## Y8P4TeSe3 (Imm2), at 0.5 GPa
DFT (r2SCAN) results
volume per atom: 24.1 Å³/atom

## Ca1 Sn1 Zn1 (P6<sub>3</sub>/mmc, #194)
DFT (r2SCAN) results
volume per atom: 25.1 Å³/atom
measured: Ca1 Sn1 Zn1 (P63mc): volume 23.86 Å³/atom (diffraction)

## Cr1 Ti2 Zn1 (P4/mmm, #123)
DFT (PBEsol) results
volume per atom: 14.2 Å³/atom

## Ag2 Cd1 Ge1 Se1 Te3 (P1, #1)
DFT (PBEsol) results
remark: doubtful: a label or description may not fit the structure that was computed
volume per atom: 29.8 Å³/atom

## Bi4 Mg1 Pd3 Sr2 (P-4m2, #115)
DFT (PBEsol) results
volume per atom: 25.7 Å³/atom

## Al2 La3 O9 Ti1 (P-3m1, #164), under biaxial strain of -1.5% in the (11-20) plane
DFT (PBEsol) results
volume per atom: 11.0 Å³/atom

## Ba2 Cu1 F2 O2 (I4/mmm, #139), external pressure of 2 GPa
DFT (r2SCAN) results
volume per atom: 15.6 Å³/atom

## In2AsPS6 (Pmmm)
DFT (r2SCAN) results
volume per atom: 25.5 Å³/atom

## Cl4 In2 K1 Tl1 (P2/m, #10)
DFT (r2SCAN) results
volume per atom: 32.4 Å³/atom

## Pt1 Ta5 (C2/m, #12)
DFT (r2SCAN) results
volume per atom: 17.5 Å³/atom

## Fe1 Li1 Mg1 O3 (Imm2, #44), +1.5% strain applied along the [001] axis
DFT (PBEsol) results
remark: doubtful: it relaxed to a cell whose proportions differ from the given one's by over 8%
volume per atom: 9.0 Å³/atom

## Br3 Cs1 Yb1 (Pm-3m, #221)
DFT (PBEsol) results
remark: doubtful: two programs disagree under PBEsol
volume per atom: 34.9 Å³/atom